Formula; Symmetry; Case; Functional; Remark; Result; lab value
hexagonal Hf2GaC; P63/mmc, No. 194; (10-10) facet; r2SCAN; -; surface energy per unit area 1.96 J m-2; -
Ag3ScCl6; R-3; -; r2SCAN; -; "elastic shear modulus 10 GPa; tensile modulus 26 GPa"; -
monoclinic Ga2Si2O7; C2/c, No. 15; -; HSE06; -; volume per atom 11.1 Å³/atom; -
α-zinc pyrophosphate; C2/c, No. 15; -; r2SCAN; -; "mass density 4.16 g/cc; formation energy with respect to competing phases -16 meV atom⁻¹; cohesive energy of the solid 4.88 eV/atom"; Zn2P2O7 (α, C2/c): density 4.1 g/cm³ (directly measured density)
Mg3HgTe4; R3m; -; r2SCAN+rVV10; -; net magnetization 0.00 μ_B/atom; -
tetragonal Co8Ni23Ag; P4/mmm, No. 123; -; r2SCAN; -; "elastic shear modulus 89 GPa; tensile modulus 233 GPa"; -
orthorhombic ordered MgSe0.8S0.2; Cmc21, No. 36; -; HSEsol; -; "calculated direct band gap 3.63 eV; mass density 3.10 g/cc; formation energy with respect to competing phases 34 meV atom⁻¹"; -
hexagonal Ag2P3O9; P63/mcm, No. 193; (20-21) facet; r2SCAN; -; surface energy per unit area 0.42 J m-2; -
tetragonal Th2FeAl4Ge2; I4/mmm, No. 139; -; r2SCAN; -; "elastic shear modulus 69 GPa; tensile modulus 166 GPa"; -
tetragonal Y4ThN4; I4/m, No. 87; -; r2SCAN; -; "mass density 6.94 g/cc; formation energy with respect to competing phases 112 meV atom⁻¹; cohesive energy of the solid 6.25 eV/atom; N(EF) 0.39 per eV per atom"; -
cristobalite-type BAsO4; I-4; -; r2SCAN; -; ε_elec from r2SCAN 2.85; -
orthorhombic Ti3B3N; Cmcm, No. 63; -; r2SCAN+rVV10; -; volume per atom 9.4 Å³/atom; -
orthorhombic Cu2Nb3Se6; Cmc21, No. 36; -; r2SCAN+rVV10; with most of the surface rearranged; "crystal elongation from the Wulff construction 1.08; flatness of the Wulff construction 1.33; area fraction of the dominant facet family in the Wulff shape 27 %; Wulff-averaged surface energy 1.06 J m-2; formation energy of a 5 nm nanoparticle -0.672 eV/atom; sphericity of the equilibrium crystal shape 0.93"; -
monoclinic RaGe7N10; Pc, No. 7; -; HSE06; -; calculated E_gap 3.74 eV; -
BiCuTe2; P3m1; -; HSE06 with spin-orbit coupling; -; calculated E_gap 0.00 eV; -
monoclinic ordered Sc0.25Al0.75N; Cm, No. 8; C_N defect; the study of a defect (r2SCAN, along one configuration coordinate); -; "HR factor of the defect 9.9; room-temperature linewidth of the acceptor emission band 0.541 eV"; -
rhombohedral NaPrSe2; R-3m, No. 166; -; r2SCAN; -; volume per atom 27.8 Å³/atom; -
orthorhombic Si2Te; Cmcm, No. 63; -; r2SCAN; -; volume per atom 26.7 Å³/atom; -
γ-platinum dibismuthide; -; -; r2SCAN+rVV10; -; enthalpy of formation -0.22 eV/atom; -
monoclinic Ba5SrLa2Fe4O15; Cc, No. 9; -; r2SCAN+U; -; "calculated direct band gap 2.89 eV; calculated Eg (with SOC) 2.85 eV"; -
rock-salt lanthanum arsenide; Fm-3m, No. 225; -; r2SCAN+rVV10; -; volume per atom 29.4 Å³/atom; volume 28.72 Å³/atom (diffraction)
monoclinic ordered Ta3W1.5Mo0.5; P21/m, No. 11; (113) facet; r2SCAN; -; surface energy per unit area 2.90 J m-2; -
rhombohedral TaBSe; R-3m, No. 166; scheme: MBD-FI, parts: layers; HSE06+MBD-FI (on r2SCAN+D4's structures); -; interlayer binding energy (HSE06+MBD-FI) 22.6 meV/Å²; -
tetragonal Ga2SnTe; I-42d, No. 122; temperature: 300, doping: 20; r2SCAN with spin-orbit coupling; -; "transport effective mass of electrons for n = 10²⁰ cm⁻³ at room temperature 0.17 m₀; peak thermoelectric power factor (PF) for electrons at room temperature with a constant relaxation time of 10 fs 6.5 μW/(cm K²); maximum n-type power factor along the best axis at room temperature (τ = 10 fs) 7.1 μW/(cm K²); inertial (conductivity) effective mass at room temperature with 10²⁰ holes/cm³ 0.43 m₀; p-type PF_max (300 K, τ = 10 fs) 4.4 μW/(cm K²); maximum p-type power factor along the best axis at room temperature (τ = 10 fs) 4.7 μW/(cm K²)"; -